When CaB6 (space group Pm-3m) is calculated with DFT-r2SCAN, the elastic modulus C44 is 46.2 GPa and the elastic modulus C66 is 46.2 GPa.
We ran DFT-r2SCAN on A15 AuNb3 and found that its energy required to separate the solid into free neutral atoms is 5.81 eV atom⁻¹.
We ran B3LYP on cubic Laves phase HfV2 and found that its local spin moment on V is 1.59 μB.
When thenardite-type cadmium orthosilicate is calculated with LAK, the E_f is -2.15 eV atom⁻¹.
When vysotskite (PdS) (space group P42/m) is calculated with BLYP, the a-axis lattice constant is 6.665 Å and the lattice constant c is 6.804 Å. In experiments on PdS (P42/m), a = 6.443, c = 6.623 Å (tetragonal).
When cubic NbFeSb (niobium iron antimonide) (space group F-43m, No. 216) is calculated with DFT-PBEsol, the mean atomic volume is 17.0 A^3/atom.
When bowieite (rhodium(III) sulfide) is calculated with DFT-HSE06, the mean atomic volume is 15.4 A^3/atom. When it is measured, the volume is 15.54 Å³/atom (diffraction).
When scheelite-type barium tungstate is calculated with revPBE+D3 (remark: the highest of several in any direction), the zone-center LO phonon frequency is 874 1/cm.